DFT results

Calculations on Fr2K2OBrCl (I4mm) with rSCAN yield an atomic volume of 36 Å³/atom.
With HSE, we obtain for Al3GaN4 (Amm2) an atomic volume of 11 Å³/atom.
With GGA-PBEsol, we obtain for Ru2AlSi (Fm-3m) (-0.5% uniaxial strain along [110]) an atomic volume of 13 Å³/atom.
With WC, we obtain for SnGe3C2 (P3m1) (at 5 GPa) an atomic volume of 16 Å³/atom.
With rVV10, we obtain for TaSnSe4 (P2/m) an atomic volume of 26 Å³/atom.
Calculations on L12 TiAl3 (Pm-3m) with r²SCAN yield an atomic volume of 15 Å³/atom.
With GGA-PBEsol, we obtain for wurtzite BP (-1.6% uniaxial strain along [11-20]) an atomic volume of 11 Å³/atom. In experiments on unstrained BP (F-43m), the volume is 11.68 Å³/atom (diffraction).
With GGA-PBEsol, we obtain for Ca2IrCuN2 (Pmmm) an atomic volume of 16 Å³/atom.
Calculations on Mg2TaN3 (Cmc21) with DFT-LDA yield an atomic volume of 13 Å³/atom.
Calculations on LaIrC2 (Cmcm) with GGA-PBEsol yield an atomic volume of 14 Å³/atom.
With HSE, we obtain for PtCo3Ge2 (P4mm) (remark: doubtful) an atomic volume of 14 Å³/atom.
Calculations on HfZrTi2Ta4Ge4 (Amm2) with MACE-MPA-0 (machine-learned potential) yield an atomic volume of 18 Å³/atom.
With HSE, we obtain for Sn7Si (R3m) an atomic volume of 33 Å³/atom.
With HISS, we obtain for Zr6ScGa2O3 (C2/m) an atomic volume of 17 Å³/atom.
With GGA-PBEsol, we obtain for Ti6AgGa (P-6m2) an atomic volume of 16 Å³/atom.
With DFT-LDA, we obtain for Rb2Zn2OS2 (C2/m) an atomic volume of 21 Å³/atom.
With r²SCAN, we obtain for MgPt2In (P4/mmm) an atomic volume of 17 Å³/atom.
Calculations on PdIrGeSi (P4mm) with r²SCAN yield an atomic volume of 15 Å³/atom.
Calculations on In3Al2As5 (Imm2) with r²SCAN+D3(BJ) yield an atomic volume of 26 Å³/atom.
Calculations on LaY2Cu3O6 (C2/m) with r²SCAN yield an atomic volume of 16 Å³/atom.
With r²SCAN, we obtain for SrLa2ZrO6 (R3) an atomic volume of 16 Å³/atom.
Calculations on MnIr3 (Pm-3m) with GGA-PBEsol yield an atomic volume of 13 Å³/atom.
Calculations on CuNi2Sn (P4/mmm) with PET-OMat-S (machine-learned potential) yield an atomic volume of 13 Å³/atom. As measured, CuNi2Sn (Fm-3m) has a volume of 13.05 Å³/atom (diffraction).
Calculations on Mg2SbN (R-3m) with r²SCAN+SOC yield an atomic volume of 17 Å³/atom.